MACE-MPA-0 (machine-learned potential) run on ZrNbO4 (P4/mmm) finished: cell volume per atom = 11.0 A^3/atom
DFT-LDA run on half-Heusler SnNiTi, (001) biaxial strain, ε = +2.25% finished: cell volume per atom = 16.8 A^3/atom; vs observed: unstrained SnNiTi (F-43m): volume 17.44 Å³/atom (diffraction)
GGA-PBEsol run on GaInSiO₄ (C2/m, no. 12) finished: cell volume per atom = 14.4 A^3/atom
GGA-PBE run on ordered ZnS₀.₅Se₀.₅ (P4̄m2, no. 115), (110) biaxial strain, ε = +1.6% finished: cell volume per atom = 22.0 A^3/atom
DFT-LDA run on In₂O (Pn3̄m, no. 224) finished: cell volume per atom = 20.3 A^3/atom
PET-OMAD-S+D3(BJ) (machine-learned potential) run on ordered Ge₀.₂₅Si₀.₇₅O₂ (Cmmm, no. 65), (001) biaxial strain, ε = -0.8% finished: cell volume per atom = 8.0 A^3/atom
GGA-PBEsol run on Ag₁₃Mg₃ (P4mm, no. 99) finished: cell volume per atom = 16.8 A^3/atom
GGA-PBEsol run on NiScO₃ (P4mm, no. 99), pressure: 3 GPa finished: cell volume per atom = 10.2 A^3/atom
PET-OMat-S (machine-learned potential) run on Pt₃Ti₃GeSi₂ (P6̄2m, no. 189) finished: cell volume per atom = 15.4 A^3/atom
GGA-PBEsol run on rock-salt MoN finished: cell volume per atom = 9.9 A^3/atom; vs observed: MoN (P63mc): volume 10.01 Å³/atom (diffraction)
GGA-PBEsol run on beta-tin-type InSb (I4̄m2, no. 119), (001) biaxial strain, ε = +1% finished: cell volume per atom = 27.1 A^3/atom; vs observed: unstrained InSb (F-43m): volume 33.98 Å³/atom (diffraction)
PET-OMat-S (machine-learned potential) run on SnAgN (P6₃mc, no. 186) finished: cell volume per atom = 16.9 A^3/atom
DFT-LDA run on simple cubic Sn finished: cell volume per atom = 27.2 A^3/atom; vs observed: Sn (I41/amd): volume 27.06 Å³/atom (298 K, diffraction)
SevenNet-l3i5 (machine-learned potential) run on NbLiO₃ (Pna2₁, no. 33) finished: cell volume per atom = 11.4 A^3/atom; vs observed: NbLiO3 (R3c): volume 10.62 Å³/atom (293 K, diffraction)
PET-OMAD-S (machine-learned potential) run on vacancy-ordered double perovskite HfCs₂I₆, (110) biaxial strain, ε = +2% finished: cell volume per atom = 43.6 A^3/atom; vs observed: unstrained HfCs2I6 (Fm-3m): volume 43.46 Å³/atom (diffraction)
PET-OMat-S (machine-learned potential) run on AgTi₃ (Pm3̄m, no. 221) finished: cell volume per atom = 17.2 A^3/atom; vs observed: AgTi3 (P4/mmm): volume 17.31 Å³/atom (diffraction)
SevenNet-0 (machine-learned potential) run on Al₃In₂NP₄ (R3m, no. 160) finished: cell volume per atom = 20.6 A^3/atom
GGA-PBE run on AuNaB₂Te₄ (I422, no. 97) finished: cell volume per atom = 24.2 A^3/atom
GGA-PBEsol run on VNb₃O₈ (Cmmm, no. 65) finished: cell volume per atom = 11.3 A^3/atom
DFT-LDA run on ScPbPBr2 (P-6m2), at 4.5 GPa finished: cell volume per atom = 29.0 A^3/atom
GGA-PBE run on MoHfN₂ (P6̄m2, no. 187), (112̄0) biaxial strain, ε = -1.2% finished: cell volume per atom = 10.9 A^3/atom
GGA-PBEsol run on rock-salt LaS (Fm3̄m, no. 225) finished: cell volume per atom = 24.5 A^3/atom; vs observed: volume 24.24 Å³/atom (diffraction)
GGA-PBEsol run on NbAl₂SrO₆ (R32, no. 155) finished: cell volume per atom = 10.2 A^3/atom
GFN1-xTB (tight binding) run on PtMoS₄ (C2/m, no. 12) (remark: doubtful: it relaxed to a cell whose proportions differ from the given one's by over 8%) finished: cell volume per atom = 17.4 A^3/atom